With r2SCAN+D3(BJ), we obtain for magnesium selenide (MgSe) [No. 136] (-0.8% (100) biaxial strain) a V/N of 27 A^3/atom.
With PET-OMat-S (machine-learned potential), we obtain for gamma-iron disilicide a V/N of 13 A^3/atom. In the lab, FeSi2 (P4/mmm) shows a volume of 12.88 Å³/atom (diffraction).
Calculations on BCTa2 [No. 164] (at the lattice parameters of Ta2CN) with hybrid DFT (HSE06) yield a calculated E_gap of 0.0 eV.
Calculations on Ti3Ru3C2N4 [P3m1] with optPBE-vdW yield a calculated E_gap of 0.0 eV.
Calculations on Al2InSb3 [No. 119] with PET-OMAD-S (machine-learned potential) yield a single-crystal elastic constant C44 of 31.92 GPa, a Voigt-Reuss-Hill Poisson ratio ν_VRH of 0.274, a theoretical Vickers hardness (Hv, empirical model) of 3.774 GPa, a vL (polycrystal) of 4.090 km s⁻¹, a S-wave velocity of the polycrystalline material of 2.283 km s⁻¹ and a Debye characteristic temperature from elastic data of 241.3 K.
Calculations on Al2As2InP [No. 156] (+1% uniaxial strain parallel to [0001]) with DD-PBE0 yield a calculated Eg^dir of 1.419 eV.
With hybrid DFT (HSE06), we obtain for FeInRh2 [No. 123] (external pressure of 3 GPa) a min. optical phonon freq. at Γ (imag. as negative) of 136.9 cm⁻¹.
Calculations on Cl2HfI4Rb2 [No. 12] with r2SCAN+SOC (remark: doubtful) yield a CBM effective mass of 1.56 m0.
Calculations on gallium nitride (GaN) [No. 136] with DFT (r2SCAN) yield a cell length a of 5.477 angstrom, a lattice constant c of 3.189 angstrom, a density ρ of 5.813 g/cm^3, an avg. NN distance rNN of 1.920 angstrom, a smallest first-neighbour distance of gallium of 1.920 angstrom and a longest Ga bond length in the first coordination shell of 1.982 angstrom. In experiments on GaN (P63mc), the density is 6.11 g/cm³.
Calculations on AsBaO6Sb [No. 149] (external pressure of 16 GPa) with SevenNet-l3i5+D3(BJ) (machine-learned potential) yield a min. optical phonon freq. at Γ (imag. as negative) of 89.87 cm⁻¹.
Calculations on NS3Y4 [No. 139] with hybrid DFT (HSE06) yield a calculated E_gap of 0.0 eV.
With DFT (PBEsol), we obtain for InMgPdTi [No. 99] (remark: doubtful) a ⟨vF⟩ of 2.760 10⁵ m/s.
With HISS, we obtain for lanthanum monogermanide (LaGe) [No. 11] a V/N of 27 A^3/atom. When LaGe (Cmcm) is measured, the volume is 26.46 Å³/atom (diffraction).
With DFT (PBEsol), we obtain for HZO (HfZrO4) [No. 7] (+1% (001) biaxial strain, out-of-plane dimension fixed) an E_strain of 3.544 meV/atom and an average in-plane stress (tensile positive) of 5.048 GPa.
With AM05, we obtain for BaBrHO [No. 186] a V/N of 24 A^3/atom.
Calculations on Cl4NaOV [No. 5] with rVV10 yield a V/N of 21 A^3/atom.
Calculations on CaGe2Rh2Sr [No. 99] with hybrid DFT (HSE06) yield a D(E) averaged from about 0.2 eV below to about 0.2 eV above EF of 0.478 states/eV per atom.
With HISS, we obtain for PtAg3 [Pm-3m] (+2% uniaxial strain along [001], other dimensions held) a calculated E_gap of 0.0 eV.
Calculations on Cd3Cu2Zr3 [No. 189] with PET-OMAD-S (machine-learned potential) (remark: doubtful: it relaxed to a cell whose proportions differ from the given one's by over 8%) yield a V/N of 19 A^3/atom.
With DFT (PBEsol), we obtain for GaLa3Sn2 [No. 164] (remark: without LO-TO splitting) a highest phonon wavenumber at q = 0 (without LO–TO splitting) of 138 cm⁻¹.
Calculations on Al5P4Sb [No. 160] with DFT (PBEsol) yield a Debye characteristic temperature from elastic data of 428.7 K.
Calculations on AgCsO2 [No. 15] with hybrid DFT (HSE06) yield a calculated Eg^dir of 3.176 eV.
With DFT (PBEsol), we obtain for CuS2Y [No. 10] a V/N of 20 A^3/atom. In the lab, CuS2Y (Pnma) shows a volume of 21.06 Å³/atom (diffraction).
With B1WC, we obtain for NbVO5 [P4/nmm] (at 6 GPa) a calculated Eg^dir of 3.075 eV.